In5B2Sb3As4 [R3m] | HSE06 | calculated bandgap 0.0 eV
ordered Cd0.8Hg0.2Se0.2Te0.8 [I-4], uniaxial strain ε = -1.2% along [110] | HSE06 | lowest q = 0 optical phonon frequency ν_opt (minus sign if imaginary) 34.86 cm^-1
MoNbV4 [F-43m] | WC (remark: doubtful: the average over energy may be far from the value at the Fermi level itself, and can even change the other way) | density of states within about 0.2 eV of the Fermi energy 0.608 states/eV per atom
NiTe2 [Pnnm] | BEEF-vdW | V/N 24 Å³/atom [measured: NiTe2 (P-3m1): volume 22.94 Å³/atom (diffraction)]
ScInSb2S6 [R3m], +3% biaxial strain parallel to (0001), zero out-of-plane strain | rVV10 | elastic strain energy 16.91 meV per atom | mean biaxial stress (tension positive) 3.564 GPa
SrLaAgSn [F-43m] | r2SCAN (remark: doubtful) | ρ(300 K) 49 μΩ-cm
Mg4HgZnO6 [P-3m1] | HSE06 | V/N 10 Å³/atom
B3AlNSb3 [R3m] | TM | formation energy from the elements 0.7 eV/atom
W2AlC [P6_3/mmc], under biaxial strain of -0.75% in the (10-10) plane | mBEEF | calculated bandgap 0.0 eV
Ca2NiAuIn4 [Amm2] | v2-sregTM | calculated bandgap 0.0 eV
Li3NbO4 [I4/mmm], at 6 GPa | PET-OMAD-S (machine-learned potential) | V/N 8 Å³/atom [measured: Li3NbO4 (C2/m) at ambient pressure: volume 9.48 Å³/atom (300 K, diffraction)]
Mg2H2O3 [P-3m1], uniaxial strain ε = -2% along [11-20] | HSE06+D3 | mean transverse normal strain 0.405 %